DFT results

TPSS predicts that CTa2 (R-3m) has a N(E) within ~0.2 eV of EF of 0.624 states/eV per atom and an average Fermi velocity of 3.745 10⁵ m/s.
GW (G₀W₀@HSE06) gives O3S (P21/c) (+3% biaxial strain in the (010) plane) a calculated bandgap energy of 9.8 eV.
EV93 predicts that Br4In2NaRb (P2/m) has a mean high-frequency relative permittivity of 3.506 and a directionally averaged long-wavelength refractive index of 1.872.
rVV10 predicts that MoSeTe (P-3m1) has a N(E) within ~0.2 eV of EF of 0.489 states/eV per atom.
HSE06+D3(BJ) predicts that CuO3Se (P-1) (on the lattice of AgSeO3) has a calculated bandgap energy of 2.7 eV. In experiments on unstrained CuO3Se (phase not stated), the band gap is 3.9 eV.
r2SCAN predicts that Zr8AgAuGa2 (P422) has a mass density of 7.813 g/cm³ and an average distance from each atom to its closest neighbor of 2.827 Å.
SevenNet-0+D3(BJ) (machine-learned potential) predicts that Mg2O10Ti3Zr (Cm) has a transverse elastic wave velocity in the polycrystal of 3.941 km/s and an elastic Debye temperature θD of 574.4 K.
HISS predicts that HgTi2 (I4/mmm) has a volume per atom of 18 Å3/atom.
MACE-MPA-0+D3(BJ) (machine-learned potential) gives ScSBr (C2/m) a volume per atom of 28 Å3/atom.
PBEsol gives PbS2Sn (R-3m) a volume per atom of 25 Å3/atom.
BLYP+D3 predicts that ordered ZnS0.4Se0.6 (R3m) has a calculated bandgap energy of 1.5 eV. Experiment gives ZnS0.4Se0.6 (alloy, F-43m) a band gap of 2.83 eV (film, optical transmittance).
SevenNet-l3i5 (machine-learned potential) gives half-Heusler MgAuSn (F-43m) a volume per atom of 23 Å3/atom. As measured, it has a volume of 21.95 Å³/atom (diffraction).
r2SCAN predicts that AsBiMo (C2/m) has a heat of formation of 0.1 eV/atom.
DD-PBE0+SOC gives AgBaNaS4Sn (I-4) a calculated lowest direct band-gap energy E_dir of 3.003 eV.
rigid-ion Morse (force field) predicts that ZrTi2O6 (Cm) (at 2.5 GPa) (remark: doubtful) has a volume per atom of 12 Å3/atom.
HSE06+D3(BJ) predicts that Cl6Cu2Pb (R3) (remark: without LO-TO splitting) has an ω_max(Γ) of 287 cm⁻¹.
N12 gives MgAlGaSnAs4 (I-4) (at 3 GPa) (remark: without LO-TO splitting) an ω_max(Γ) of 356 cm⁻¹.
TM predicts that Al3Cu2Nb (P4/mmm) has a volume per atom of 14 Å3/atom.
vdW-DF-cx gives Mg4PbSeTe4 (I4/mmm) a volume per atom of 27 Å3/atom.
TASK predicts that Mg2O3Zn (Immm) has a calculated bandgap energy of 4.8 eV.
r2SCAN gives half-Heusler AsLiZn (-2% uniaxial strain along [110]) a mass density of 4.808 g/cm³, an average distance from each atom to its closest neighbor of 2.534 Å, a shortest bond length from Li to its first coordination sphere of 2.538 Å, a maximum first-shell bond length around lithium of 2.556 Å and a mean lateral strain ε_lat of 0.385 %. In the lab, unstrained AsLiZn (zincblende, F-43m) shows a density of 4.58 g/cm³.
MACE-MPA-0 (machine-learned potential) gives K2LiNbO4 (I-4) (remark: doubtful: it relaxed to a cell whose proportions differ from the given one's by over 8%) a bulk elastic modulus of 40 GPa.
MACE-MPA-0 (machine-learned potential) predicts that CuNiRhTa (I-4m2) has a lowest optical phonon frequency at Γ (imaginary shown as negative) of 138.1 cm⁻¹.
HSE06 predicts that Al2CaO4 (P21/m) (+1.6% biaxial strain in the (001) plane, other dimensions held) has a calculated bandgap energy of 6.8 eV.
HISS predicts that B2 AlPd (Pm-3m) has a calculated bandgap energy of 0.0 eV.
r2SCAN+rVV10 gives OSn (Pmn21) (+2% biaxial strain in the (001) plane, other dimensions held) an average distance from each atom to its closest neighbor of 2.115 Å, a shortest bond length from O to its first coordination sphere of 2.115 Å and a maximum first-shell bond length around oxygen of 2.137 Å.
SevenNet-0 (machine-learned potential) gives FeNbO4 (Pnc2) (remark: not the ground state) a lowest optical phonon frequency at Γ (imaginary shown as negative) of 114.9 cm⁻¹.
HSE06 predicts that Nb4Rh4SbSn3 (P-43m) (+0.5% biaxial strain in the (111) plane) has a N(E) within ~0.4 eV of EF of 0.726 states/eV per atom, an energy relative to the unstrained structure of 0.844 meV per atom and an average in-plane stress (tensile positive) of 1.370 GPa.
r2SCAN gives ordered W0.5Mo0.5Pt (Pmmm) an electrical resistivity at 300 K of 25 uOhm cm.
HSE06 gives Heusler TiFe2Sn (Fm-3m) (+1.8% shear strain between [001] and [110]) (remark: without LO-TO splitting) an ω_max(Γ) of 298 cm⁻¹.
r2SCAN gives CN2O2Y2 (P-3m1) (-3% biaxial strain in the (0001) plane) a volume per atom of 13 Å3/atom.
HISS predicts that Rh3Sb (Pm-3m) (+2.4% biaxial strain in the (001) plane, other dimensions held) (remark: without LO-TO splitting) has an ω_max(Γ) of 235 cm⁻¹.